DFT results

tetragonal CuScS<sub>2</sub> [I-42d] by HSE06 → onset of strong absorption (10 per μm) 3.178 eV, reflectance at 589 nm 20.18 %, refractive index at 589 nm 2.631, extinction coefficient at 589 nm 0.000, refractive index at 193 nm 2.223, extinction coefficient at 193 nm 1.278
orthorhombic Mo<sub>2</sub>CoNi [Pmm2] by HSE06 (remark: doubtful: it includes the strain energy of another functional's geometry) → formation energy 0.3 eV/atom
Rb2Al2AsP [P2/c], 2 + 2 superlattice by PET-OMat-S+D3(BJ) (machine-learned potential) → formation energy -0.4 eV/atom
orthorhombic Ni<sub>4</sub>CuAgPb<sub>2</sub> [Pmm2], 1 + 1 superlattice by LDA → density of states within about 0.4 eV of the Fermi level 0.657 states/eV per atom
tetragonal BaLa<sub>2</sub>O<sub>2</sub> [I4/mmm] by SCAN → computed band gap 0.0 eV
L10 TiIr by SevenNet-l3i5 (machine-learned potential) → formation energy -0.9 eV/atom
tetragonal Ti<sub>4</sub>Mn<sub>3</sub>Rh [P4/mmm] by r2SCAN-L → volume 13 Å³/atom
orthorhombic silicon(IV) sulfide [Ibam] by HSE06+D3 → volume 26 Å³/atom; vs observed: volume 24.96 Å³/atom (diffraction)
NiPtSi [P4/nmm] by PBEsol → formation energy -0.7 eV/atom
tetragonal Sr<sub>2</sub>Cu<sub>2</sub>AlGaN<sub>2</sub> [P4mm], 1 + 1 superlattice by HSE12s → computed band gap 0.0 eV
orthorhombic NbMnFe [Imma] by LDA → density of states within about 0.4 eV of the Fermi level 1.427 states/eV per atom
tetragonal Sc<sub>2</sub>Rh<sub>4</sub>Ni<sub>2</sub>BC [P4/mmm], 1 + 1 superlattice by OFR2 (remark: doubtful: it includes the strain energy of another functional's geometry) → formation energy -0.6 eV/atom
A15 Mo<sub>3</sub>Ga by PBEsol (remark: doubtful: the k-mesh, or the interpolation on it, may be too coarse) → density of states within about 0.4 eV of the Fermi level 0.456 states/eV per atom
orthorhombic HfTiCr<sub>4</sub> [Pmma], 2 + 2 superlattice by r²SCAN → formation energy 0.1 eV/atom
monoclinic VCrB<sub>2</sub> [C2/m], 4 + 4 superlattice by r²SCAN → mean distance from Cr to its 7 nearest neighbours 2.205 Å, mean distance from V to its 7 nearest neighbours 2.224 Å
trigonal TaNbS<sub>4</sub> [P-3m1], 1 + 1 superlattice by r2SCAN+D3(BJ) → volume 19 Å³/atom
cubic lanthanum aluminium oxide [Pm-3m] by TASK (remark: doubtful) → hole mass (harmonic mean over directions) 0.908 m_e
trigonal ZrTiMo<sub>2</sub>Mg<sub>2</sub>C<sub>2</sub> [P3m1], 1 + 1 superlattice by AM05 → computed band gap 0.0 eV
monoclinic NaCdInS<sub>3</sub> [Cm] by PET-OMat-S (machine-learned potential) → elastic Debye temperature 209.6 K
tetragonal Hf<sub>2</sub>Zr<sub>2</sub>C [P4/mmm], 1 + 1 superlattice by SCAN → density of states within about 0.4 eV of the Fermi level 1.031 states/eV per atom
cubic YCd<sub>3</sub> [Fm-3m] by HSE06 → volume 23 Å³/atom; vs observed: volume 25.45 Å³/atom (diffraction)
Zr2Co2Ni [Immm] by r²SCAN → volume 15 Å³/atom
orthorhombic RbKNb<sub>2</sub>O<sub>6</sub> [Amm2], 1 + 1 superlattice by LDA (remark: doubtful) → hole mass (harmonic mean over directions) 1.632 m_e
tetragonal TaWCo<sub>8</sub>Cu<sub>2</sub> [P-4m2], 1 + 1 superlattice by PBEsol+DMFT → computed band gap 0.0 eV